Calculated properties

At the GGA-PBEsol level, MnRh₂WO₈ (P2/m) (remark: doubtful: it relaxed to a cell whose proportions differ from the given one's by over 8%) shows a formation energy of -1.49 eV/atom. At the GGA-PBEsol level, RbCaSbCl₆ (P312) shows a static dielectric constant of 8.0. At the HSE level, Y2NiPdAs2 (Pmc21) (+1.6% uniaxial strain along [010], other dimensions held) shows a calculated bandgap energy of 0.00 eV. According to r²SCAN, TaNb11 (Immm) (+1% biaxial strain in the (010) plane, other dimensions held) has an electronic density of states near the Fermi level (within about 0.4 eV) of 1.413 states/eV per atom, an E_strain of 3.655 meV/atom and a mean biaxial stress (tension positive) of 3.639 GPa. At the HSE level, MnCoLi2 (P4/mmm) shows a magnetic moment of 1.51 μB/atom. According to GGA-PBEsol, IrAlO₄ (Pmmm) (Pmmm site ordering, fraction of unlike pairs = 0%) has a volume of 9.9 A^3/atom. At the SevenNet-l3i5 (machine-learned potential) level, YIn₃AlN₅ (Imm2) shows a volume of 15.3 A^3/atom. According to r²SCAN, CuHg₂TlSe₄ (Cm) has a crystal density of 7.411 g/cc, a mean NN distance of 2.549 Å, a lattice parameter a of 15.82 Å, a cell length b of 4.264 Å, a c lattice constant of 7.379 Å and an interaxial angle β in the conventional cell of 117.5 °. At the r²SCAN level, Sr₃SnS₄ (Pm3̄m) shows a bulk modulus B of 54 GPa. According to r²SCAN, CdSn₃S₃Se (R3m) has a volume of 24.2 A^3/atom. According to r²SCAN, FeGe₂ (I4/mcm) (uniaxial strain ∥ [100]: +3%) has a volume of 14.7 A^3/atom. According to PET-MAD-S 1.6 (machine-learned potential), VNbCN (C2/m) (P = 3 GPa) has a volume of 10.0 A^3/atom. At the rVV10 level, C₁₈H₁₂P₄ (P1̄) shows a me* of 1.11 m0. According to GGA-PBEsol, Li₂NbVSe₄ (P6̄m2) has a stiffness matrix element C13 of 37.10 GPa, a stiffness matrix element C33 of 109.8 GPa, a stiffness matrix element C44 of 46.69 GPa, a Poisson's ratio (Hill) of 0.215, a longitudinal wave speed cL in a polycrystal of 4.918 km s⁻¹ and a polycrystalline transverse sound velocity of 2.964 km s⁻¹. According to HISS, Co5Pd (P-3m1) has a magnetic moment of 1.66 μB/atom. At the GGA-PBEsol level, Hf₂ReMn₃ (R3̄m) shows a formation energy of -0.33 eV/atom. At the PET-OMat-S (machine-learned potential) level, Pb₂CdSnTe₄ (Cmme) shows a volume of 33.2 A^3/atom. According to r²SCAN, Ti3Cu5 (Cmmm) has a calculated bandgap energy of 0.00 eV. At the HSE level, Ti₂MoGe₂ (P4/mbm) shows a formation energy of -0.62 eV/atom. According to r²SCAN, Hf2NbSnS8 (P2/m) (-2% uniaxial strain along [001]) has a calculated bandgap energy of 0.00 eV. According to mBEEF, CdAl₂HfO₆ (P6̄m2) has a reflectance R at λ = 589 nm of 6.199 %, a refractive index at 589 nm of 1.656, an extinction coefficient at 589 nm of 0.085, a refractive index at 193 nm of 2.016 and an extinction coefficient at 193 nm of 0.630. At the HSE level, Fe₆InGaB (P6̄) (ferromagnetic) (remark: doubtful: it includes the strain energy of another functional's geometry) shows a formation energy of 0.00 eV/atom. According to PET-MAD-S 1.6 (machine-learned potential), ZrRh4Ga3 (R-3m) has a volume of 14.6 A^3/atom. According to WC, anti-CdI2-type Ta₂C (ε_biax = -4.5% in the (101̄0) plane) has an electronic density of states near the Fermi level (within about 0.2 eV) of 0.257 states/eV per atom. According to r²SCAN+SOC, TaV7 (I4/mmm) (+4.5% shear strain between [001] and [100]) has an electronic density of states near the Fermi level (within about 0.2 eV) of 1.659 states/eV per atom. According to GGA-PBEsol, Zr3PtNiAgAl3 (P-6) has an electronic density of states near the Fermi level (within about 0.2 eV) of 0.600 states/eV per atom, a Voigt–Reuss–Hill shear modulus of 53.20 GPa, a polycrystalline Young's modulus (Hill) of 142.2 GPa, a stiffness matrix element C11 of 209.6 GPa, a stiffness matrix element C12 of 90.59 GPa and a stiffness matrix element C13 of 133.4 GPa. At the SCAN0 level, Cu₄CdHgSn₂Te₈ (Amm2) shows a calculated bandgap energy of 1.07 eV. According to r²SCAN, In₃BNAs₃ (Cm) has an electronic density of states near the Fermi level (within about 0.2 eV) of 0.121 states/eV per atom. At the N12 level, Li₃NpSe₄ (Fmmm) shows a magnetic moment of 0.25 μB/atom. According to r²SCAN+D3(BJ)-ATM, C₁₀H₈N₂S (P1̄) (P = 1.5 GPa) has a volume of 9.2 A^3/atom. In the lab, C10H8N2S (P-1) at ambient pressure shows a volume of 10.49 Å³/atom (120 K, diffraction). At the rev-vdW-DF2 level, VTiNbS₆ (Cm) (uniaxial strain ∥ [010]: -2.25%) shows a lattice parameter a of 17.12 Å, a cell length b of 3.204 Å, a c lattice constant of 6.241 Å, a crystal density of 3.906 g/cc, a mean NN distance of 2.406 Å and a d_min(Ti–first shell) of 2.399 Å. At the GGA-PBEsol level, Sc₄ZrHg (P4/mmm) shows a bulk modulus B of 69 GPa.